When Co2MnGa (Fm-3m) is measured, the formation enthalpy is -120 kJ/mol, or -0.312 eV/atom (powder, 298 K, high-temperature direct synthesis calorimetry). Calculations on Co₂MnGa (Pm-3m, No. 221) with PBEsol yield a formation energy of -0.20 eV per atom. Calculations on Pb₄ZnSe₃Te₂ (R-3m, No. 166) with r2SCAN yield a formation energy of -0.52 eV per atom. With HSE06, we obtain for MgCoPt₂B (P4/mmm, No. 123) a formation energy of -0.36 eV per atom. Calculations on BaCaSnBiO6 (F-43m) with MACE-MPA-0 (machine-learned potential) yield a formation energy of -2.03 eV per atom. With PBEsol, we obtain for Ti5Cu7 (P-3m1) a formation energy of -0.03 eV per atom. With LDA, we obtain for Cu2SnSe2Te (Imm2) (remark: doubtful: it includes the strain energy of another functional's geometry) a formation energy of -0.18 eV per atom. With HSE06, we obtain for NbMo₃C₄ (Fmm2, No. 42) a formation energy of -0.19 eV per atom. Calculations on V₃GaC (Pm-3m, No. 221) with TPSS yield a formation energy of -0.32 eV per atom. Calculations on Rb₄NiO₄ (C2/m, No. 12) with SCAN+rVV10 (remark: doubtful: it includes the strain energy of another functional's geometry) yield a formation energy of -1.29 eV per atom. With PET-OMat-S+D3(BJ) (machine-learned potential), we obtain for PbMg₂Zn₂SeTe₄ (Cm, No. 8) a formation energy of -0.57 eV per atom. With MS1, we obtain for Ti₃Co₂Cu₃ (P-62m, No. 189) (remark: doubtful: it includes the strain energy of another functional's geometry) a formation energy of -0.24 eV per atom. With rVV10, we obtain for VTi₄S₆Se₄ (P3m1, No. 156) a formation energy of -1.20 eV per atom. Calculations on B2 CuSc with MACE-MPA-0 (machine-learned potential) yield a formation energy of -0.28 eV per atom. Calculations on PtSe₂ (R-3m, No. 166) with r2SCAN+rVV10 yield a formation energy of -0.44 eV per atom. Calculations on VFeAs₂ (Pmc2₁, No. 26) with MACE-MPA-0 (machine-learned potential) yield a formation energy of -0.31 eV per atom. Calculations on CoFe₈Pd₃ (P2/m, No. 10) with PBEsol yield a formation energy of 0.09 eV per atom.